Al₂CoPt₂ (Imm2)
functional: GGA-PBE
lattice constant a: 2.786 Å
lattice constant b: 3.721 Å
lattice constant c: 13.58 Å
density: 11.87 g/cm³
mean distance to the nearest neighbour: 2.492 Å
shortest distance between two atoms: 2.447 Å

GeSb2SeTe3 (R3m), Bi substituting for Te (next to 3 Sb), 1 in 12
functional: rev-vdW-DF2
lattice constant a: 4.206 Å
lattice constant c: 40.75 Å
mean distance from the doped site to its 3 nearest neighbours: 3.018 Å
change in volume per atom: -0.549 %

NbO₄V (P4̄2₁m)
functional: GGA-PBEsol
lattice constant a: 4.679 Å
lattice constant c: 5.895 Å
density: 5.349 g/cm³
mean distance to the nearest neighbour: 1.964 Å
shortest distance between two atoms: 1.941 Å

hcp Pb
functional: GGA-PBEsol
lattice constant a: 3.439 Å
lattice constant c: 5.831 Å
density: 11.52 g/cm³
mean distance to the nearest neighbour: 3.439 Å
shortest distance between two atoms: 3.439 Å
measured: a = 3.48, c = 5.59 Å (diffraction); Pb (Fm-3m): density 11.34 g/cm³ (at STP)

B2 AlRu
functional: r²SCAN
lattice constant a: 2.982 Å
density: 8.019 g/cm³
mean distance to the nearest neighbour: 2.583 Å
shortest distance between two atoms: 2.583 Å
measured: a = 2.992 Å (quoted from Fleischer et al.), density 7.87 g/cm³ (CsCl type (B2), theoretical density)

As₈B₅Sc₃ (Pm)
functional: GGA-PBEsol
lattice constant a: 5.646 Å
lattice constant b: 3.335 Å
lattice constant c: 14.10 Å
density: 4.992 g/cm³
mean distance to the nearest neighbour: 2.149 Å
β of the conventional cell: 98.86 °

CGe₂Si₃ (P3m1)
functional: GGA-PBEsol
lattice constant a: 3.641 Å
lattice constant c: 9.117 Å
density: 3.832 g/cm³
mean distance to the nearest neighbour: 2.152 Å
shortest distance between two atoms: 1.904 Å

ordered Ga₀.₅Al₀.₅As₀.₅Sb₀.₅ (P3m1)
functional: r²SCAN
lattice constant a: 4.163 Å
lattice constant c: 6.881 Å
density: 4.718 g/cm³
mean distance to the nearest neighbour: 2.514 Å
mean distance from Sb to its 4 nearest neighbours: 2.618 Å

ordered Hf₀.₅Ti₀.₅S₂ (Pc)
functional: r²SCAN
lattice constant a: 6.000 Å
lattice constant b: 6.191 Å
lattice constant c: 6.241 Å
density: 5.149 g/cm³
mean distance to the nearest neighbour: 2.457 Å
β of the conventional cell: 99.36 °

In₂O₇Si₂ (C2/m), Bi_Si center, 1 of 6 replaced
functional: GGA-PBEsol
lattice constant a: 6.604 Å
lattice constant b: 8.875 Å
lattice constant c: 4.828 Å
mean distance from the doped site to its 4 nearest neighbours: 2.071 Å
change in volume per atom: 3.693 %

CSi (P3m1), N_C center (site 3 of 5), 1 of 20 replaced
functional: GGA-PBEsol
lattice constant a: 3.076 Å
lattice constant c: 12.56 Å
mean distance from the doped site to its 4 nearest neighbours: 1.917 Å
change in volume per atom: -0.577 %

Sb₂SiZn (R3m)
functional: PBE+D3(BJ)
lattice constant a: 4.282 Å
lattice constant c: 20.73 Å

Ba₂O₆TaY (Fm3̄m)
functional: GGA-PBE
lattice constant a: 8.527 Å
measured: a = 8.42 Å (laboratory powder X-ray diffraction)

As₃SeZr₂ (P4mm)
functional: GGA-PBEsol
lattice constant a: 3.763 Å
lattice constant c: 8.012 Å

GeSiO4 (Pmn21)
functional: GGA-PBEsol
lattice constant a: 2.795 Å
lattice constant b: 8.672 Å
lattice constant c: 4.313 Å
density: 5.234 g/cm³
mean distance to the nearest neighbour: 1.821 Å
shortest distance between two atoms: 1.798 Å

scheelite O₄SrW, P_O center, 1 of 16 replaced
functional: r²SCAN
lattice constant a: 5.522 Å
lattice constant c: 12.32 Å
mean distance from the doped site to its nearest neighbour: 2.254 Å
change in volume per atom: 6.570 %

S₂Se₂TaW (P3m1), Cl_S center (next to 3 Ta), 1 of 8 replaced
functional: PBE+D3(BJ)
lattice constant a: 3.285 Å
lattice constant c: 12.42 Å
mean distance from the doped site to its 3 nearest neighbours: 2.554 Å
change in volume per atom: 0.346 %

IrPtSi₄Ti₂ (Pm)
functional: GGA-PBEsol
lattice constant a: 4.648 Å
lattice constant b: 3.810 Å
lattice constant c: 6.408 Å

HfZrGe2O8 (I-4)
functional: GGA-PBEsol
lattice constant a: 4.871 Å
lattice constant c: 10.50 Å

ordered CdSe₀.₂Te₀.₈ (R3m)
functional: GGA-PBE
lattice constant a: 4.624 Å
lattice constant c: 56.55 Å
density: 5.478 g/cm³
mean distance to the nearest neighbour: 2.808 Å
shortest distance between two atoms: 2.685 Å

HfTiO4 (P21)
functional: GGA-PBE
lattice constant a: 5.006 Å
lattice constant b: 5.061 Å
lattice constant c: 5.189 Å
density: 7.438 g/cm³
mean distance to the nearest neighbour: 1.993 Å
β of the conventional cell: 99.64 °
measured: HfTiO4 (Pbcn): density 7.21 g/cm³

BaHg (R3̄m)
functional: GGA-PBEsol
lattice constant a: 5.779 Å
lattice constant c: 7.087 Å
mean distance to the nearest neighbour: 3.539 Å
mean distance from Ba to its 8 nearest neighbours: 3.540 Å

ordered Ge₀.₅SiSn₀.₅C (P3m1)
functional: GGA-PBEsol
lattice constant a: 3.481 Å
lattice constant c: 8.841 Å
density: 4.860 g/cm³
mean distance to the nearest neighbour: 2.055 Å
shortest distance between two atoms: 1.872 Å

CaMg₄O₅ (R3̄m), P_O center (site 2 of 3), P doping level: 6.67%
functional: GGA-PBEsol
lattice constant a: 3.123 Å
lattice constant c: 38.56 Å
mean distance from the doped site to its 6 nearest neighbours: 2.411 Å
change in volume per atom: 6.973 %

Ge3Si5 (Cm)
functional: LDA
lattice constant a: 14.40 Å
lattice constant b: 3.864 Å
lattice constant c: 6.694 Å

ordered In₀.₅Ga₀.₂₅Al₀.₂₅Sb (P4̄2m), Mg_In center, Mg doping level: 12.5%
functional: GGA-PBE
lattice constant a: 6.394 Å
lattice constant c: 6.457 Å
mean distance from the doped site to its 4 nearest neighbours: 2.797 Å
change in volume per atom: -0.688 %

GeTiY (P4/nmm)
functional: GGA-PBEsol
lattice constant a: 4.011 Å
lattice constant c: 7.584 Å
measured: a = 4.049, c = 7.63 Å (diffraction)

O₆ReW (P4/mmm)
functional: GGA-PBE
lattice constant a: 3.807 Å
lattice constant c: 7.616 Å

Al2Pd3 (I4/mmm)
functional: r²SCAN
lattice constant a: 3.050 Å
lattice constant c: 15.40 Å

SiTa₂ (I4/mcm), Ni_Si center, 1 of 8 replaced
functional: LDA
lattice constant a: 6.122 Å
lattice constant c: 4.970 Å
mean distance from the doped site to its 10 nearest neighbours: 2.553 Å
change in volume per atom: -0.516 %

2H-LiNbS2 (P63/mmc)
functional: GGA-PBE
lattice constant a: 3.371 Å
lattice constant c: 12.91 Å
measured: a = 3.331, c = 12.9 Å (diffraction)

BaBiPd₂Sb (Pmm2), Au_Pd center (site 1 of 4), Au doping level: 12.5%
functional: GGA-PBE
lattice constant a: 4.882 Å
lattice constant b: 4.896 Å
lattice constant c: 11.00 Å
mean distance from the doped site to its 4 nearest neighbours: 2.870 Å
change in volume per atom: 0.981 %